Formula; Symmetry; Case; Theory; Remark; Result; measured
Ir; #194; -; DFT-r2SCAN; -; phonon energy at which the cumulative resistivity at 77 K reaches 50% of its total 17 meV; -
AuAsSe; #8; at 300 K; r²SCAN+rVV10; "metallic, and in good metals electrons carry most of the heat; the lattice part leaves out scattering by electrons, so may be too high"; "phonon thermal conductivity 10 W/m-K; isotopically pure κph 11 W/m-K; lattice thermal conductivity κL for 100 nm grains 6.4 W/m-K; lattice thermal diffusivity (D_lat) 5.9 mm²/s; CV per unit volume 1.77 MJ/(m³ K); heat-capacity-weighted anharmonic phonon linewidth as a percentage of frequency 0.75"; -
WC-type ZrTe; -; -; r²SCAN with spin–orbit coupling; The undoped crystal's own electrons and holes change the coefficient by 10 μV/K or more up to 10²⁰ per cm³ at 300 K, up to 10²⁰ at 600 K and up to 10²¹ at 900 K, and the second set's often at heavier doping and lower temperature too. Those values hang on the overlap, and on giving electrons and holes the same relaxation time. r2SCAN can close a real gap. HSE06 gives these bands no gap; "number density of carriers of each sign without doping at 300 K 1.3e+20 cm^-3; number density of carriers of each sign without doping at 600 K 2.1e+20 cm^-3; number density of carriers of each sign without doping at 900 K 3.1e+20 cm^-3"; -
SrPd₃O₄; #223; -; r²SCAN with spin–orbit coupling; The undoped crystal's own electrons and holes change the coefficient by 10 μV/K or more up to 10²⁰ per cm³ at 300 K, up to 10²¹ at 600 K and up to 10²¹ at 900 K, and the second set's often at heavier doping and lower temperature too. Those values, of which some even have their sign reversed, hang on the overlap, and on giving electrons and holes the same relaxation time. r2SCAN can close a real gap; "S_undoped(300 K) with DOS scattering 4 uV/K; S_undoped(600 K) with DOS scattering -46 uV/K; S_undoped(900 K) with DOS scattering -63 uV/K"; -
Bi₂GeO₅; #36; -; DFT-r2SCAN; -; "electronic contribution to the dielectric constant 4.84; ionic permittivity 27.8; n 2.20; double refraction 0.089; R (below Eg) 0.140; electronic polarizability αe 15.7 Å³ per formula unit"; -
BaAl₂As₂; #14; -; r²SCAN+rVV10 and r²SCAN; -; "strongest IR peak position 215 cm⁻¹; highest infrared intensity among the vibrational modes 267 km/mol; ΣI_IR 1438 km/mol; frequency of the highest polar LO mode 384 cm⁻¹"; -
ZrTe₅; #8; -; r²SCAN+rVV10; -; "hull distance 41 meV per atom; E_coh 3.62 eV per atom; mass density 6.17 g/cm³; E_form (SOC) -0.526 eV per atom"; ZrTe5 (Cmcm): density 6.102 g/cm³ (X-ray lattice constants)
MgCdSeS; #160; -; r²SCAN and r²SCAN+rVV10; signs depend on the cell's orientation; "electronic contribution to the electro-optic coefficient r33 2.05 pm/V; electronic contribution to the electro-optic coefficient r22 -1.22 pm/V; electronic contribution to the electro-optic coefficient r13 -0.40 pm/V; electronic contribution to the electro-optic coefficient r51 -0.41 pm/V"; -
AgVP2Se6; P1; -; r²SCAN+rVV10; -; total magnetic moment per atom 0.20 μ_B/atom; AgVP2Se6 (C2): saturation moment per atom 0.15 μB (isothermal magnetization)
Ti₂(SO₄)₃; #2; -; r²SCAN+U; -; "titanium phonon band centre 287 cm⁻¹; sulfur phonon band centre 696 cm⁻¹; oxygen phonon band centre 511 cm⁻¹"; -
FrCaH₃; #221; -; DFT-r2SCAN; -; "lattice vibrational free energy at 50 K 87 meV per atom; lattice vibrational free energy at 100 K 84 meV per atom; lattice vibrational free energy at 200 K 70 meV per atom; lattice vibrational free energy at 298 K 51 meV per atom; lattice vibrational free energy at 600 K -40 meV per atom; lattice vibrational free energy at 1000 K -212 meV per atom"; -
Ga2AlSb3; I-4m2; -; HSE06 with spin–orbit coupling; -; "S (undoped, 600 K) -377 uV/K; S (undoped, 900 K) -265 uV/K"; -
Sr3Ga3TaSi2O14; P321; holes; r²SCAN with spin–orbit coupling; The holes are so heavy that they may hop rather than move in bands, which the calculation assumes; "thermoelectric power (TEP) at 900 K with doping of 1e+18 per cubic centimetre 836 uV/K; thermoelectric power (TEP) at 900 K with doping of 1e+19 per cubic centimetre 638 uV/K; thermoelectric power (TEP) at 900 K with doping of 1e+20 per cubic centimetre 440 uV/K; thermoelectric power (TEP) at 900 K with doping of 1e+21 per cubic centimetre 242 uV/K"; -
K₂Co(H₂P₂O₇)₂·2H₂O; #2; -; DFT-HSE06; -; "electronic contribution to the dielectric constant 2.27; n 1.51; double refraction 0.036; R (below Eg) 0.041; electronic polarizability αe 25.3 Å³ per formula unit"; -
ZrW2O8; Pmn21; -; DFT-r2SCAN; -; "lattice vibrational free energy at 50 K 70 meV per atom; lattice vibrational free energy at 100 K 68 meV per atom; lattice vibrational free energy at 200 K 55 meV per atom; lattice vibrational free energy at 298 K 35 meV per atom; lattice vibrational free energy at 600 K -62 meV per atom; lattice vibrational free energy at 1000 K -245 meV per atom"; -
L10 MnPd; P4/mmm; -; DFT-r2SCAN; -; "rms atomic displacement of manganese per Cartesian direction at 298 K 0.073 Å; rms atomic displacement of palladium per Cartesian direction at 298 K 0.069 Å"; -